Computed values

We ran LDA+SOC on TaNb2N3 (P4/mmm, #123) and found that its theoretical energy band gap is 0.00 eV.
We ran HISS on Cu4Si (I4/m, #87) (ε_[001] = +0.75%, uniaxial) and found that its theoretical energy band gap is 0.00 eV.
When LaPdCuZn (R3m, #160) ((11-20) biaxial strain, ε = -2.4%) is calculated with PBEsol (remark: without LO-TO splitting), the maximum zone-center phonon frequency (no LO-TO splitting) is 220 cm^-1.
When TaPd6Zn (P4/mmm) is calculated with MACE-MPA-0 (machine-learned potential), the C44 is 95.13 GPa, the Hill-averaged Poisson ratio is 0.312, the polycrystalline longitudinal sound velocity is 4.817 km/s, the aggregate shear-wave velocity V_S is 2.518 km/s and the θ_D from the mean sound velocity is 337.4 K.
In experiments on Cu3N (cubic anti-ReO3, Pm-3m), the highest zone-centre phonon is 629.1 cm⁻¹ (film, FTIR reflectivity and transmissivity). We ran r2SCAN on Cu3N (Pm-3m) (remark: without LO-TO splitting) and found that its maximum zone-center phonon frequency (no LO-TO splitting) is 668 cm^-1.
We ran LDA on Hf2ZrN4 (C2/m, #12) (remark: doubtful: it includes the strain energy of another functional's geometry) and found that its alloy formation enthalpy from the C2/m parent compounds Hf3N4 and Zr3N4 is 3.708 meV/atom.
When V4Mo (R-3m, #166) is calculated with PET-OMAD-S (machine-learned potential), the lowest optical phonon frequency at Γ (imaginary shown as negative) is 172.9 cm^-1.
We ran rSCAN on spinel magnesium orthogermanate and found that its formation energy is -2.63 eV/atom.
When CO2 (alpha-CO2 (cubic), Pa-3) is measured, the highest zone-centre phonon is 2344 cm⁻¹ (film, 65 K, infrared transmission spectroscopy). We ran SevenNet-0+D3(BJ) (machine-learned potential) on carbon dioxide (P4_2/mnm, #136) (under an applied pressure of 2 GPa) (remark: doubtful: it relaxed to a cell whose proportions differ from the given one's by over 8%; without LO-TO splitting) and found that its maximum zone-center phonon frequency (no LO-TO splitting) is 2327 cm^-1.
When MgGa2SnO6 (R3, #146) is calculated with PBEsol (remark: without LO-TO splitting), the maximum zone-center phonon frequency (no LO-TO splitting) is 649 cm^-1.
We ran HSE06 on CsKHgO2 (I4mm, #107) and found that its formation energy is -0.99 eV/atom.
We ran r2SCAN on CdHg2Zn2Te5 (R3m) (on the lattice of MgHg2Zn2Te5) and found that its mean distance to the closest neighbouring atom is 2.720 angstrom and its ⟨d⟩ from the Cd site to its 4 NNs is 2.802 angstrom.